Crystal & Symmetry & System & experiment & Theory & Remark & top zone-centre optical mode [1/cm] \\
\hline
wurtzite aluminum phosphide & P6$_3$mc & - & - & MACE-MPA-0 (machine-learned potential) & without LO-TO splitting & 397 \\
RuNiSi$_2$ & P2$_1$ & - & - & SevenNet-l3i5 (machine-learned potential) & without LO-TO splitting & 394 \\
Ga$_2$AlP$_2$As & P3m1 & under an applied pressure of 4 GPa & - & PBEsol & without LO-TO splitting & 459 \\
ordered Sn$_{0.75}$Si$_{0.25}$O$_2$ & R$\bar{3}$ & - & - & vdW-DF-cx & without LO-TO splitting & 699 \\
tetragonal perovskite BTO & - & -1% [001] uniaxial strain & unstrained BaTiO3 (P4mm): highest zone-centre phonon = 515 cm⁻¹ (single crystal, Raman) & MACE-MPA-0 (machine-learned potential) & without LO-TO splitting & 539 \\
CoIrNiSi6 & P3m1 & - & - & MACE-MPA-0 (machine-learned potential) & without LO-TO splitting & 360 \\
half-Heusler ScPdSb & - & - & - & r2SCAN & without LO-TO splitting & 216 \\
AlCd$_2$ & I4/mmm & - & - & AM05 & without LO-TO splitting & 245 \\
Cd$_2$AgAl & F$\bar{4}$3m & - & - & PBE & without LO-TO splitting & 137 \\
clinocervantite (diantimony tetroxide) & - & +1.5% [100] uniaxial strain & - & PBEsol & without LO-TO splitting & 756 \\
Si$_2$GeN$_4$ & P1 & +0.5% [010] uniaxial strain & - & r2SCAN & without LO-TO splitting & 1022 \\
GaI3 & - & sheet & - & PBE & without LO-TO splitting & 202 \\